Calculated properties

orthorhombic TiAu3 (Fmmm) was studied in HSE03, where its calculated Eg equals 0.0 eV.
InGa3NP2As (Pmm2) (+1.5% biaxial strain in the (001) plane) was studied in DFT-PBEsol, where its calculated Eg equals 0.0 eV.
monoclinic Cs2WO2S2 (C2/c) was studied in DFT-PBEsol, where its G_Hill equals 5.62 GPa, its VRH-averaged elastic modulus E equals 14.80 GPa, its frequency of the highest optical mode at Γ in the computed cell equals 886.6 cm⁻¹, its ν_VRH equals 0.316, its polycrystalline longitudinal sound velocity equals 2.142 km s⁻¹ and its transverse sound velocity vt of the polycrystalline aggregate equals 1.110 km s⁻¹.
Within SCAN0, tetragonal AgCuCdSiSe4 (I-4) is found to have a calculated direct band gap of 2.299 eV.
Within AM05, cubic PtAgZn2 (Fm-3m) is found to have a lowest zone-center optical phonon frequency (negative if imaginary) of 119.7 cm⁻¹.
cubic HfAuZn2 (F-43m) was studied in TM, where its mean atomic volume equals 16 Å³ per atom.
Within DFT-PBEsol, Ti4Pt3Cu (Pmmm) (remark: without LO-TO splitting) is found to have an ω_max(Γ) of 298 cm⁻¹.
Within PET-OMat-S (machine-learned potential), orthorhombic BeHgMgSe3 (Imm2) is found to have a mean atomic volume of 25 Å³ per atom.
In2GaN3 (I-4m2) was studied in DFT (LDA), where its E_f equals -0.4 eV per atom.
orthorhombic CaLaIn4 (Imm2) was studied in DFT-PBEsol, where its E_f equals -0.5 eV per atom.
Within OFR2, Mg4Cd3O7 (I4/mmm) (on the lattice of Mg4Zn3O7) is found to have a calculated Eg of 0.5 eV.
Within MACE-MPA-0 (machine-learned potential), tetragonal TiNiSi (P4/nmm) is found to have a mean atomic volume of 13 Å³ per atom. Experiment gives TiNiSi (Pnma) a volume of 13.19 Å³/atom (diffraction).
cubic ordered Na0.75Li0.25Br (Pm-3m) was studied in DFT (LDA), where its mh* (harmonic average over directions) equals 0.840 m_0, its G_Hill equals 15.36 GPa, its VRH-averaged elastic modulus E equals 38.92 GPa, its frequency of the highest optical mode at Γ in the computed cell equals 188.1 cm⁻¹, its ν_VRH equals 0.267 and its polycrystalline longitudinal sound velocity equals 3.689 km s⁻¹.
Within DFT-HSE06, C40 CrSi2 (P6222) (-2% biaxial strain in the (0001) plane) is found to have a relative change in the (0001) interplanar spacing of 1.073 %.
cubic RhAsSe (P213) (biaxially strained by -1.5% in the (111) plane) was studied in DFT-PBEsol (remark: without LO-TO splitting), where its ω_max(Γ) equals 289 cm⁻¹.
Within DFT-HSE06, monoclinic Y3Sc2InN6 (C2/m) is found to have a calculated Eg of 1.7 eV.
Within RPA@r²SCAN, SrMgRh2N2 (P4/mmm) (remark: doubtful: it includes the strain energy of another functional's geometry) is found to have an E_f of -0.2 eV per atom.
Within DFT-HSE06, trigonal ZrSn3S7Se (P3m1) is found to have a calculated Eg of 1.4 eV.
Within DFT-HSE06, ScCu2Sn3 (P6/mmm) is found to have a mean atomic volume of 22 Å³ per atom.
Within DFT (LDA), PbCd3SSe3 (Pmm2) (remark: without LO-TO splitting) is found to have an ω_max(Γ) of 264 cm⁻¹.
triclinic C2ClNO (P-1) was studied in SCAN+rVV10, where its mean atomic volume equals 16 Å³ per atom.
monoclinic In3GaTe2SeS (Cm) (+6.75% [001]/[010] shear strain) was studied in HSE06+D3(BJ) (remark: without LO-TO splitting), where its ω_max(Γ) equals 296 cm⁻¹.
orthorhombic Ni5Ag3 (Cmmm) was studied in DFT-r2SCAN, where its E_f equals 0.3 eV per atom.
Within r²SCAN+SOC, tetragonal Rb2MnF4 (I4/mmm) (remark: not the ground state) is found to have a magnetization M of 0.7 μB per atom.
δ′-NbN (P63/mmc) (+1% biaxial strain in the (11-20) plane, other dimensions held) was studied in PET-OMat-S (machine-learned potential) (remark: without LO-TO splitting), where its ω_max(Γ) equals 622 cm⁻¹.
monoclinic MgB2SeS3 (Cm) (biaxially strained by +2.25% in the (100) plane, cell otherwise fixed) was studied in PET-OMat-S+D3(BJ) (machine-learned potential), where its lowest zone-center optical phonon frequency (negative if imaginary) equals 96.36 cm⁻¹.
trigonal Hf2MoSiC4 (P3m1) (uniaxial strain ε = +2.25% along [1-100]) was studied in DFT-HSE06, where its calculated Eg equals 0.0 eV.
Within DFT-HSE06, tetragonal ordered NbW0.5Mo0.5 (P4/mmm) is found to have a mean atomic volume of 17 Å³ per atom.
Within DFT-HSE06, monoclinic K2Na2SnO4 (C2/m) (remark: without LO-TO splitting) is found to have an ω_max(Γ) of 534 cm⁻¹.
bixbyite In2O3 was studied in SevenNet-l3i5 (machine-learned potential), where its E_f equals -1.6 eV per atom. In the lab, it shows a formation enthalpy of -930.9 kJ/mol (298 K).
Within HISS, tetragonal La2AsS (P4/mmm) is found to have a bulk elastic modulus of 81 GPa.
trigonal LaSc2NO2 (P-3m1) was studied in DFT (LDA), where its E_f equals -3.0 eV per atom.